DFT results

When Y-doped wurtzite Ga₀.₇₅Sc₀.₂₅N with Y on 4.17% of cation sites (stress-free, Ga₃₄Sc₁₂Y₂N₄₈ SQS supercell, one configuration, monodomain) is calculated with DFT-r2SCAN (remark: not checked against measurements), the piezoelectric tensor element e33 is 1.62 C/m², the piezoelectric tensor element e31 is -0.51 C/m², the piezoelectric tensor element e15 is -0.27 C/m² and the e31,f is -1.28 C/m².

We ran transition-state theory on r²SCAN+rVV10 on the reaction GeH4(g) → GeH3* + H* (dissociative adsorption) at neighbouring atoms of two dimers in one row (bare Si and bare Si) on unpassivated, adsorbate-free Si(001) surface, 2×1 (periodic surface cell, 2.36 nm²) (remark: this method missed its lab check on barriers) and found that its log10(rate/s⁻¹) per free site from the gas at 1 Torr, 400 °C is 3.9, its log10(rate/s⁻¹) per free site from the gas at 1 Torr, 600 °C is 3.7, its log10(rate/s⁻¹) per free site from the gas at 1 Torr, 800 °C is 3.6, its log10(rate/s⁻¹) per free site from the gas at 1 Torr, 1000 °C is 3.6, its log10 k (s⁻¹) for barrier crossing from the adsorbed state, 400 °C is 10.4 and its log10 k (s⁻¹) for barrier crossing from the adsorbed state, 600 °C is 10.8.

When Cr on C's site in 3C-SiC [F-43m] (charge +1, 3 unpaired electrons, Cr relaxed off the site, like an interstitial beside a vacancy, no free-carrier scattering) is calculated with PBEsol (partly with r²SCAN force constants) + T-matrix and Boltzmann transport (remark: the same calculation in r2SCAN missed its lab check on dopants that give free carriers; the defect's scattering is probably a little low; leaves out scattering by the defect's spin or reorientation; may not be converged in the phonon mesh; rough, as it's largely extrapolated to long waves), the lattice thermal conductivity (LTC) with 1 × 10^21 defects/cm^3 at T = 300 K is 44.1 W/m·K.

When an In atom (bonded to 6 O; 2.71 Å from the defect) at interstitial H (charge +1; as a hydroxyl; nearest metals In at 2.5 Å, In at 2.6 Å, In at 2.7 Å, In at 2.9 Å and In at 3.1 Å) in amorphous oxide with a metal composition of In:Ga:Zn = 10:1:1 is calculated with DFT-r2SCAN (remark: such values missed their lab check, which had only other elements; a learned potential made the glass; includes a lasting rearrangement of the glass), the ¹¹⁵In nuclear quadrupole coupling constant (C_Q) is -324 MHz and the quadrupole asymmetry parameter η is 0.85.

We ran DFT-r2SCAN on Se_O in bixbyite In₂O₃ (charge 0, atom: O with 4 In at 2.09 to 2.25 Å, 4.3 Å from the defect) and found that its ground-state partial charge on oxygen from Bader analysis is -1.27 e and its change in O Bader charge relative to the perfect crystal is 0.02 e.

We ran CCSD(T)//ωB97X-D3(BJ) on the gas-phase dissociative ionization e⁻ + ScCl2(OMe) → ScCl(OMe) + Cl⁺ + 2 e⁻ (remark: not checked against measurements) and found that its minimum energy thermochemically required for the reaction at 0 K is 18.21 eV.

We ran DFT-PBEsol on Li₂AgSn [F-43m] and found that its unit-cell edge length a is 6.4824 angstrom. When Li2AgSn (F-43m) is measured, a = 6.552 Å (Li2EX series).

When the reaction AlH(CH3)2* + RuCl2(CO)3* → AlH(CH3)2Cl* + RuCl(CO)3* on Al-terminated RuAl(100) is calculated with harmonic transition-state theory on RPBE//rev-vdW-DF2 (remark: close to its periodic image, so may depend on the cell's size; only an estimate, as no saddle converged), the 200 °C forward rate constant per site at unit coverages, log10(k/s⁻¹) is 9.2, the 300 °C forward rate constant per site at unit coverages, log10(k/s⁻¹) is 9.9, the 400 °C forward rate constant per site at unit coverages, log10(k/s⁻¹) is 10.4 and the 300 °C reverse rate constant per site at unit coverages, log10(k/s⁻¹) is 7.5.

We ran RPBE//rev-vdW-DF2 on CHCHO(ads) → CHCO(ads) + H(ads) on the Cu(111) surface (remark: not checked against measurements) and found that its reaction energy E_rxn, non-interacting separate adsorbates is 0.07 eV.

We ran ωB97M-V//ωB97X-D3(BJ) on the gas-phase dissociation AlH2(SiMe3)⁻ → AlH2 + SiMe3⁻ (remark: not checked against measurements) and found that its ΔE_diss(0 K) is 2.62 eV.

We ran optB88-vdW//rev-vdW-DF2 on AlH₂(CH₂CHCH₂)* dissociation into AlH₂* and CH₂CHCH₂* on the Al/Rh-terminated RhAl(110) surface (remark: the same calculation in rev-vdW-DF2 missed its lab check) and found that its Ea from the adsorbed reactant is 0.39 eV and its apparent activation energy relative to the gas-phase reactant is -2.69 eV.

We ran rev-vdW-DF2//r²SCAN+rVV10 on (2,4-dimethylpentadienyl)(ethylcyclopentadienyl)ruthenium adsorbed on a full inhibitor layer of bis(dimethylamino)dimethylsilane (bound by SiMe2(NMe2)2 → SiC6H17N2* + ½ H2; 1.9 per nm²) on bare Ru(0001) (1.57 nm² cell) (remark: not checked against measurements) and found that its molecular ΔE_ads (negative for binding) is -0.68 eV.

When the Li_Ga–V_N complex in wurtzite GaN (total spin moment of 1 μB in the 0 charge state and 0 μB in the -1 charge state, with a metastable structure in the -1 charge state) is calculated with HISS (remark: one charge is never the lowest (negative U); this method missed its lab check), the (-1/0) acceptor level above the valence band is 1.70 eV and the (-1/0) acceptor level below the conduction band is 2.35 eV.

We ran LAK on r²SCAN geometries on a Ga atom (bonded to 4 O; 3.83 Å from the defect) at an O vacancy holding one H (charge -1; as H on metal; the missing O was bonded to 4 Zn; nearest metals Zn at 1.5 Å, Zn at 1.7 Å, In at 2.1 Å, Zn at 2.7 Å and Zn at 3.3 Å) in amorphous oxide with a metal composition of In:Ga:Zn = 1:1:4 (remark: such values missed their lab check; a learned potential made the glass; it may ionize in a larger cell; metals trap two of the electrons, and in HSE06 such forms are almost never as stable as charge +1) and found that its C_Q (e²qQ/h) of ⁷¹Ga is -14.4 MHz.

When an In atom (bonded to 5 O; 3.93 Å from the defect) at an O vacancy holding one H (charge -1; as H on metal; the missing O was bonded to 2 In, 1 Ga and 1 Zn; nearest metals Ga at 1.8 Å, In at 1.9 Å, Zn at 2.6 Å, In at 3.0 Å and Ga at 3.6 Å) in amorphous In-Ga-Zn oxide (In:Ga:Zn = 1:3:2) is calculated with HSE06 on r²SCAN geometries (remark: such values missed their lab check, which had only other elements; a learned potential made the glass; it may ionize in a larger cell; metals trap two of the electrons, and in HSE06 such forms are almost never as stable as charge +1), the ¹¹⁵In nuclear quadrupole coupling constant (C_Q) is -212 MHz.

We ran ωB97M-V//ωB97X-D3(BJ) on gaseous GeHBr (name: bromogermylene) (remark: not checked against measurements) and found that its IP_ad is 9.20 eV, its EA_v is 1.17 eV, its adiabatic EA is 1.36 eV and its negative-ion vertical detachment energy is 1.48 eV.

When the reaction Ru(PhEt)(Et-chd) → Ru(PhEt)* + Et-chd (with further changes of bonds; Ru(PhEt)(Et-chd) = (1-ethyl-1,4-cyclohexadiene)(ethylbenzene)ruthenium) on amorphous SiO2 with 4.1 OH per nm² (1.45 nm² cell, gas at 10 Pa) is calculated with transition-state theory on ωB97M-V//r²SCAN+rVV10 (remark: r2SCAN+rVV10 missed its lab check on sticking probabilities; a higher saddle may lie on the way; a lower path may exist; one patch of a glass that a learned potential made; other bonds change too; the products lie above the transition state; the slab has a lower form), the lg of the reactive collision probability at the surface at 250 °C is -9.8.

When the O-site N dopant in amorphous InGaZnO (In/Ga/Zn = 5/1/3) (O site, original bond lengths 1.85 Å (Ga), 1.94 Å (Zn), 1.95 Å (Zn), Fermi energy at the CBM, relative to ½N₂ and ½O₂) is calculated with DFT-HSE06 (remark: a learned potential made the glass; not checked against measurements, and a related check on crystals missed; one site in one model), the defect formation energy E^f[X^q] for q = +1 is 5.12 eV and the defect formation energy E^f[X^q] for q = -1 is 3.62 eV.

When wurtzite AlN co-doped with Ga (8.33% of cation sites) and Gd (8.33% of cation sites) (stress-free, Al₄₀Ga₄Gd₄N₄₈ SQS supercell, one configuration, monodomain) is calculated with DFT-PBEsol (remark: the same calculation in r2SCAN+rVV10 missed its lab check), the d33 is 7.1 pm/V, the d31 is -3.0 pm/V, the d15 is -4.3 pm/V and the substrate-clamped piezoelectric response d33,f along c is 4.98 pm/V.

When D011 Al₃Ni (single-crystalline, (110) top surface, in-plane current with I ⟂ [001], specularity parameter p = 0 at all surfaces) is calculated with r²SCAN + a Boltzmann size-effect model (remark: not checked against measurements; its bulk resistivity comes from a calculation that missed its lab check), the film resistivity ρ at t = 5 nm, T = 295 K is 31.0 uOhm cm, the film resistivity ρ at t = 10 nm, T = 295 K is 22.5 uOhm cm and the film resistivity ρ at t = 20 nm, T = 295 K is 17.7 uOhm cm.

When (benzene)(1,3-cyclohexadiene)ruthenium adsorbed on Si0.5Ge0.5(100)-(2×1), with one H on each dimer atom (coverage 0.82 per nm², reacted: RuC12H15 (with H from the surface, on Si), 3 Ru-C bonds opened) is calculated with RPBE-D3//r²SCAN+rVV10 (remark: not checked against measurements; one random arrangement of the alloy; other products may be lower), the energy change on reactive adsorption of the gas-phase molecule (negative if exothermic) is -0.66 eV.

We ran HSE06 on r²SCAN geometries on vacancy-assisted Ni migration in MoN [Pnma] (on the Mo site, paired with a V_Mo, axes b < c < a) (remark: not checked against measurements; the perfect host can distort, which makes this less sure; a hybrid on so coarse a k-mesh is unreliable in a metal; activation energies built on it missed their lab check) and found that its Em along [010] is 1.94 eV.

We ran r²SCAN + transition-state theory with a kT/h prefactor on an O vacancy close to the interface of a HfO₂/SiO₂ gate stack on Si₀.₇₅Ge₀.₂₅(001) biaxially strained to match Si (2.6 Å into the amorphous SiO2 from interface 1, the upper (001) face of Si0.75Ge0.25 against SiO2, total charge 0, reaction: among the atoms of Si-Si + H2, a step that breaks H-H and forms Hf-O, Si-H and Si-H) (remark: one path at one site in one model; a more direct path may be much lower; the reactants have a lower arrangement; not checked against measurements) and found that its lg(kf/s⁻¹), ZPE-corrected, at 125 °C is -5.9 and its lg(kf/s⁻¹), ZPE-corrected, at 400 °C is 2.0.

When the first intermediate in the aqueous cleavage of the Si-N bond of Si(NH2)3-NH2 (a cluster model of silicon nitride) by water (3 further explicit waters, in pure water, associative path; at this point: adduct) is calculated with ωB97M-V/SMD//B3LYP-D4, the WBI of the Si–N bond to the leaving group is 0.72, the intrinsic atomic orbital partial charge on the central silicon atom is 1.74 e, the q_IAO(leaving N) is -1.01 e and the bond order (Wiberg) of the new Si–O linkage is 0.61.

When Sn-doped wurtzite Zn₀.₆₇Mg₀.₃₃O with Sn on 2.08% of cation sites and charge-compensating vacancies on 2.08% of cation sites (0 GPa, Zn₃₀Mg₁₆SnO₄₈ quasirandom supercell, single configuration) is calculated with DFT (LDA) (remark: not checked against measurements; linear only in small strains; functionals disagree widely), the thickness-mode electromechanical coupling coefficient kt² is 45.5 %.

We ran DFT-PBEsol on Ge_Al in cubic AlSb (q = +1) (remark: its small supercell probably lowers the symmetry) and found that its Ge–Sb interatomic distance (4 closest Sb neighbours) is 2.68 angstrom and its spring constant along the Ge–Sb axis for each of the 4 nearest Sb atoms is 5.1 eV/Å².

When polar orthorhombic (Pca21) HfO2 with Al on 6.25% of the cation sites and compensating vacancies on 1.56% of the O sites ((001) film at +1% biaxial strain, one quasi-random Hf30Al2O63 cell, lowest unconstrained path found for polarization reversal in 32 formula units) is calculated with DFT-r2SCAN (remark: not checked against measurements), the polarization switching barrier is 35.7 meV per formula unit.

When an ordered monolayer of the thiol C11H24OS (R-SH → RS* + H*, R = 11-hydroxyundecyl, H* on a surface anion) on Al₂O₃(0001) (α phase, clean surface) (areal density 5.11 nm⁻², 1-molecule supercell) is calculated with optB88-vdW on rev-vdW-DF2 geometries (remark: not checked against measurements), the ΔE_rxn per molecule (vs uncoated surface + gas, negative if favourable) is -2.80 eV.

We ran transition-state theory on optB88-vdW//r²SCAN+rVV10 on bis(cyclopentadienyl)ruthenium adsorbed on a full inhibitor layer of 3-hexyne (bound by hexyne → C6H9* + ½ H2; 2.8 per nm²), less one molecule per cell, on clean (100) surface of TiN (surface cell area 1.78 nm², p = 10 Pa) (remark: not checked against measurements; with estimated vibrations) and found that its log₁₀ of the equilibrium fractional surface coverage of the undissociated molecule at 250 °C, reactions excluded is -3.2.

When SiHN(CH3)2 adsorbed on Co/Si-terminated CoSi(100) is calculated with rev-vdW-DF2 (remark: this method missed its lab check), the E_f (vs. CH₄(g), NH₃(g), SiH₄(g), H₂(g)) is 0.07 eV.

When randomly distributed C interstitials in Al₃Sc [Pm-3m] (concentration of 5.8 per 100 host sites) is calculated with DFT-PBEsol, the shortest C–C distance is 2.96 angstrom, the minimum C–Sc nearest-neighbor distance is 2.15 angstrom, the minimum C–Al nearest-neighbor distance is 2.00 angstrom, the shortest Sc–Sc distance is 3.80 angstrom, the minimum Sc–Al nearest-neighbor distance is 2.79 angstrom and the shortest Al–Al distance is 2.80 angstrom.

When NH₂NH(ads) → NHNH(ads) + H(ads) on ε-TaN(10-11) (N termination) is calculated with rev-vdW-DF2, the N-H bond length in the transition state (breaking bond) is 1.30 angstrom, the ν_imag of the transition state (magnitude, slab frozen) is 1413 1/cm, the net QTAIM charge on the adsorbate in the transition state is -0.57 e and the ZPE difference between transition state and initial state is -0.17 eV.